First-principles data

Crystal; Space group; System; observed; Method; Remark; Result
(112̄0)-oriented TmKS₂ surface; R3̄m; 6.0 Å film; -; DFT-PBEsol; -; calculated band gap 0.00 eV
Cs3ClBr2; P-3m1; (10-10) surface, 13.0 Å film; -; vdW-DF3-opt2; doubtful: it includes the strain energy of another functional's geometry; surface energy 0.32 J/m²
Ni₃Pt₃TiHf; Fmmm; -; -; WC; doubtful: the average over energy may be far from the value at the Fermi level itself, and can even change the other way; density of states within about 0.4 eV of the Fermi level 0.514 states/eV per atom
β-GaSe; -; Nb_Se center, 1 in 16; -; r2SCAN+D3(BJ)-ATM; -; substitution energy 4.91 eV
Sc₄Te₄Se; C2/m; Br_Te center (5-fold site), 1 in 12; -; SOGGA; doubtful: it includes the strain energy of another functional's geometry; substitution energy -0.19 eV
Ti3Pt2NiGe3; Imm2; -; -; DFT-r2SCAN; -; mean electron mass 1.48 electron masses
Pb2SeTe; C2/m; (010) surface, 11.1 Å film; bulk PbSe0.5Te0.5 (alloy, Fm-3m): band gap = 0.3 eV (300 K, optical gap); DFT-HSE06; -; calculated smallest direct gap 0.821 eV
(101̄0)-oriented Al₃NiTi₂ surface; P6₃/mmc; 13.2 Å film; -; DFT-HSE06; -; net moment 0.46 μB per atom
(110)-oriented Sn₂PbSSe₂ surface; I4/mmm; 8.9 Å film; -; DFT-HSE06; doubtful: it includes the strain energy of another functional's geometry; surface energy 0.20 J/m²
AgNi2GaF8; Cmmm; neutral Ni vacancy, 24-atom cell, from the pure elements; -; r2SCAN+rVV10; doubtful: it includes the strain energy of another functional's geometry; defect formation energy 3.35 eV
(110)-oriented CuPd₂Hf surface; P4/mmm; 9.4 Å film; -; TM; -; work function 4.41 eV
In4GaP4Sb; Imm2; -; -; DFT-r2SCAN; -; bulk modulus 65 GPa